wolframite-type GaTaO₄ [P2/c], strontium replacing tantalum (Sr_Ta), 1 in 4 / r2SCAN+D3(BJ) / calculated largest energy gap near the Fermi level 3.312 eV / calculated occupied-unoccupied gap 0.377 eV; vs experiment: undoped GaTaO4 (P2/c): band gap = 4.61 eV (powder, diffuse reflectance)
TaSn₂ [I4/mcm] / DFT-HSE06 / mean density of states in a window of roughly ±0.4 eV centred on EF 0.462 states/eV per atom
Ni3N [P6322], Zn substituting for Ni, 1 in 18 / DFT (LDA) / mean density of states in a window of roughly ±0.4 eV centred on EF 0.589 states/eV per atom
Ba₂LaRuO₆ [P-1], cobalt replacing ruthenium (Co_Ru), 1 in 4 / DFT-HSE06 (remark: not the ground state) / calculated occupied-unoccupied gap 1.571 eV / total magnetic moment per cell 11 μ_B / maximum local spin moment 1.946 μ_B
BiSb₃Se₄Te₂ [Cm] / DFT (LDA) / me* 0.11 mₑ
(001)-oriented Al₂V₂O₇ surface [C2/c], 4.8 Å film / LDA+U / maximum local spin moment 1.010 μ_B
Rb3KC4O4 [Amm2] / DFT-HSE06 / mass density 3.052 g/cm3 / average nearest-neighbour interatomic distance 1.763 Å / lattice parameter along the a axis 5.830 Å / lattice parameter b 5.831 Å / unit-cell parameter c 13.04 Å / mean bond length at the K site for 9-fold coordination 3.010 Å
(110)-oriented TiNbCN surface [I4₁md], 6.1 Å film / DFT-r2SCAN / work function 3.63 eV